{"compound": "tetragonal Ta₅As₄", "space_group": "I4/m, tetragonal", "method": "DFT-r2SCAN", "mass density [g/cc]": 12.00, "crystal binding energy relative to isolated atoms [eV atom⁻¹]": 6.29, "DOS at EF [per eV per atom]": 0.293}
{"compound": "hexagonal zinc telluride", "space_group": "P6₃mc, hexagonal", "method": "DFT-HSE06", "total magnetic moment per atom [μB/atom]": 0.00}
{"compound": "AuBr3", "space_group": "P21/c", "method": "r2SCAN+rVV10", "mass density [g/cc]": 6.11, "decomposition energy (negative if stable) [meV atom⁻¹]": -53, "crystal binding energy relative to isolated atoms [eV atom⁻¹]": 2.24}
{"compound": "HgCdSeS", "space_group": "R3m", "system": "interstitial N", "method": "r2SCAN, against HSE06's band edges", "depth of the donor charge transition level from the CBM [eV]": 0.23, "min(ET − EV, EC − ET) for the deepest defect level [eV]": 0.23}
{"compound": "Fe3(PO4)2(OH)3", "space_group": "Pbcn", "method": "r2SCAN+U", "average volume per atom [Å³ per atom]": 9.9, "expt.": "volume = 9.81 Å³/atom (diffraction)"}
{"compound": "trigonal PbTe₂", "space_group": "P3̄m1, trigonal", "system": "(112̄0)-oriented surface", "method": "r2SCAN+rVV10", "surface energy per unit area [J/m2]": 0.18}
{"compound": "Cs4K2CuSi2O8", "space_group": "P42/mnm", "method": "DFT-r2SCAN", "E_form [eV atom⁻¹]": -2.16}
{"compound": "tetragonal Zr₂In₃", "space_group": "P4/m, tetragonal", "system": "(121)-oriented surface", "method": "r2SCAN+rVV10", "surface energy per unit area [J/m2]": 1.38}
{"compound": "hexagonal Na₃Ca₃AlP₄", "space_group": "P6₃mc, hexagonal", "method": "DFT-r2SCAN", "B0 [GPa]": 45}
{"compound": "rhombohedral HoBiSe₃", "space_group": "R3m, rhombohedral", "method": "r2SCAN+rVV10", "shear modulus [GPa]": 21, "E-modulus [GPa]": 52}
{"compound": "monoclinic Hg₂BeTe₃", "space_group": "Cc, monoclinic", "system": "(101)-oriented surface", "method": "r2SCAN+rVV10", "surface energy per unit area [J/m2]": 0.33}
{"compound": "tetragonal MgGa₂SiAs₄", "space_group": "I4̄2m, tetragonal", "method": "an optimally tuned hybrid (PBE-based, with a spin-orbit correction)", "calculated difference between the minimum direct gap and the fundamental gap with the optimally tuned hybrid functional [eV]": 0.00}
{"compound": "CaNb2O4", "space_group": "Pbcm", "method": "G0W0 from r2SCAN", "calculated G₀W₀ gap [eV]": 2.09}
{"compound": "hexagonal Mn₂Al₅", "space_group": "P6₃/mmc, hexagonal", "method": "r2SCAN, from the Fermi surface", "average plasma frequency [eV]": 1.97}
{"compound": "monoclinic Er₄OsBr₄", "space_group": "C2/c, monoclinic", "method": "DFT-r2SCAN", "high-frequency dielectric constant ε∞ (r2SCAN)": 7.26}
{"compound": "monoclinic La₂ZnFeO₆", "space_group": "C2/m, monoclinic", "method": "DFT-r2SCAN", "maximum local moment m_max [μ_B]": 3.12, "magnetization [T]": 0.00, "energy of the lowest non-ferromagnetic order relative to the ferromagnetic state [meV per magnetic atom]": -2}
{"compound": "triclinic In₈Tc(PF₆)₇F₆", "space_group": "P1, triclinic", "method": "DFT-r2SCAN", "E_form [eV atom⁻¹]": -2.58}
{"compound": "tetragonal Tl₂SnSe₅", "space_group": "I4/mcm, tetragonal", "system": "(110)-oriented surface", "method": "r2SCAN+rVV10", "surface energy per unit area [J/m2]": 0.31}
{"compound": "Mo2Ga2C", "space_group": "P63/mmc", "method": "r2SCAN, for its lowest face", "surface energy [J/m2]": 1.59, "WF [eV]": 4.28}
{"compound": "trigonal Ga₂Al₄O₉", "space_group": "P3̄c1, trigonal", "method": "DFT-HSE06", "calculated band gap [eV]": 6.63}
{"compound": "orthorhombic ScGa₂", "space_group": "Cmmm, orthorhombic", "system": "(010)-oriented surface", "method": "DFT-r2SCAN", "r²SCAN adsorption energy E_ads of molecularly adsorbed H₂O [eV]": -0.87}
{"compound": "rhombohedral Mg₄Se₃S", "space_group": "R3m, rhombohedral", "system": "bismuth on the selenium site", "method": "r2SCAN+rVV10, against HSE06's band edges", "depth of the donor charge transition level from the CBM [eV]": 2.30, "acceptor ionisation energy (EA − EV) [eV]": 2.25, "min(ET − EV, EC − ET) for the deepest defect level [eV]": 1.44, "defect-related photoluminescence (PL) peak energy [eV]": 1.70, "classical capture barrier [eV]": 1.31}
{"compound": "monoclinic titanium oxide sulfate", "space_group": "C2/c, monoclinic", "method": "DFT-HSE06", "calculated Eg (direct) [eV]": 4.31}
{"compound": "rhombohedral ScHfNb₂C₄", "space_group": "R3̄m, rhombohedral", "method": "DFT-r2SCAN", "B0 [GPa]": 256}